| Formula | Symmetry | lab value | Functional | Volume [A^3/atom] |
|---|---|---|---|---|
| titanium dioxide-II | Pbcn | TiO2 (P42/mnm): volume 10.41 Å³/atom (diffraction) | PBEsol | 10.1 |
| monoclinic LiNaCs<sub>2</sub>Ge<sub>2</sub>F<sub>12</sub> | C2 | - | PBEsol | 17.8 |
| tetragonal RhIr<sub>2</sub> | I4/mmm | - | r2SCAN | 14.1 |
| orthorhombic ZnSe (zinc selenide) | Pmmn | ZnSe (F-43m): volume 22.55 Å³/atom (diffraction) | Stillinger-Weber (force field) | 26.9 |
| trigonal Al<sub>2</sub>VTi<sub>3</sub>N<sub>2</sub> | P3m1 | - | PBEsol | 12.5 |
| triclinic TiAgLiK<sub>2</sub>S<sub>4</sub> | P1 | - | PBEsol | 23.8 |
| tetragonal AlPdZr<sub>2</sub> | P4/mmm | - | r2SCAN | 18.6 |
| tetragonal Sc<sub>2</sub>MgSi<sub>2</sub> | P4/mbm | - | LAK | 18.7 |
| SrCaScAgTe4 | P2/m | - | PBEsol | 29.4 |
| hexagonal Os<sub>2</sub>U | P6<sub>3</sub>/mmc | Os2U (Fd-3m): volume 17.68 Å³/atom (diffraction) | MACE-MPA-0 (machine-learned potential) | 17.7 |
| LaRu2Sb2 | I4/mmm | - | PBEsol | 21.4 |
| monoclinic Ni<sub>4</sub>La<sub>3</sub>Si<sub>2</sub> | C2/m | - | r2SCAN+rVV10 | 19.4 |